1. Ba3I4O2Sr in Cm, No. 8: PBE+D3 (remark: doubtful: it includes the strain energy of another functional's geometry) ΔE_mix vs. Ibam Sr2OI2 and Ibam Ba2OI2 2.408 meV atom⁻¹
2. AsBGaP in R3m, No. 160, neutral B on the P site, 28-atom cell: DFT-r2SCAN average DOS within approximately ±0.4 eV of the Fermi level 0.145 states/eV per atom
3. hafnium tantalum carbide (HfTa3C4) in Pm-3m, No. 221, B at the C position (next to 2 Hf and 4 Ta), 1 in 16: DFT-PBE substitution energy E_sub 0.29 eV
4. titanium cobalt palladium germanide (Ti3CoPd2Ge3) in Amm2, No. 38, (010)-oriented surface, 17.2 Å film: PET-OMat-S (machine-learned potential) surface energy σ 1.80 J m-2
5. AgGaO2 in P3m1: DFT (LDA) mean Fermi speed 1.348 10⁵ m/s
6. gallium aluminum antimonide (GaAlSb2) in Pm, No. 6: DFT-r2SCAN calculated maximum gap around the Fermi energy 0.784 eV, calculated electronic gap between occupied and empty levels 0.784 eV
7. Al3B3N3PSb2 in P-62m, No. 189: DFT (LDA) (remark: doubtful) average DOS within approximately ±0.4 eV of the Fermi level 0.069 states/eV per atom
8. 2H-GeSi(11-20), 7.9 Å film, hydrogen-capped: DFT-PBE nucleus-to-nucleus film thickness excluding hydrogen atoms 5.847 Å, minimum pair distance r_min (H atoms omitted) 2.402 Å
9. cesium potassium sulfide (CsKS) in F-43m, No. 216, (110)-oriented surface, 13.7 Å film: PBE+D3(BJ) IP 3.22 eV
10. lithium silver chloride (LiAg3Cl4) in P-43m, No. 215: WC calculated maximum gap around the Fermi energy 1.838 eV, calculated electronic gap between occupied and empty levels 1.838 eV
11. CrB-type niobium monoboride in Cmcm, No. 63, Se at the B position, 1 in 14: DFT-PBEsol substitution energy E_sub 3.41 eV
12. cubic cadmium monosulfide(110) in F-43m, No. 216, 10.5 Å film: DFT-PBE electron affinity (EA) 4.42 eV [experiment: CdS (P63mc): electron affinity = 4.5 eV (n-type)]
13. WC-type molybdenum mononitride(11-20) in P-6m2, No. 187, 10.0 Å film: rev-vdW-DF2 calculated band gap E_g 0.00 eV [experiment: bulk MoN (P63mc): band gap = 0 eV (a metal, no gap)]
14. KSbSe2 in P2/c, No. 13: PET-MAD-S 1.6 (machine-learned potential) min. optical phonon freq. at Γ (imag. as negative) 24.04 cm⁻¹
15. S3SiZn in Cc, No. 9: DFT-PBE (remark: doubtful: it includes the strain energy of another functional's geometry) E_f -0.63 eV atom⁻¹
16. AsMg3P in Cmme, No. 67: HSE06@PBE calculated band gap E_g 1.16 eV
17. alpha-rubidium tetrafluoroaluminate(100) in P4/mbm, No. 127, 10.4 Å film: DFT-HSE06 calculated lowest direct bandgap 7.946 eV
18. intermetallic ScZr in P3m1, No. 156, neutral missing Sc atom (site 2 of 5), 40-atom cell, Sc-rich: PET-OMat-S (machine-learned potential) formation enthalpy 2.17 eV
19. Y2HfSiO7 in Cm, (010) surface, 4.6 Å film: DFT-PBEsol mean nearest-neighbour (NN) spacing 1.848 Å, height difference between the highest and lowest nuclei in the film 3.384 Å, smallest interatomic separation 1.623 Å
20. antiperovskite potassium auride oxide: MACE-MPA-0 (machine-learned potential) compression modulus 18 GPa
21. In2SbP in P-4m2: PET-MAD-S 1.6 (machine-learned potential) V/N 30.1 Å³/atom
22. lithium niobium sulfide (Li3NbS4) in P-43m, No. 215, As at the S position, 1 in 16: SCAN net spin magnetization integrated over the cell 1 μB, highest spin moment of any atom 0.270 μB
23. cobalt nickel silicide (CoNiSi2) in P2_1, No. 4: DFT-PBE length of lattice vector a 4.459 Å, b 4.465 Å, cell length c 4.469 Å, density ρ 6.487 g/cm3, mean nearest-neighbour (NN) spacing 2.338 Å, cell angle beta (conventional cell) 90.29 degrees
24. NbC in I4/mmm, neutral C interstitial, under +1.6% of biaxial strain in the (001) plane, 32-atom cell, Nb-rich: PET-OMAD-S (machine-learned potential) formation enthalpy 4.93 eV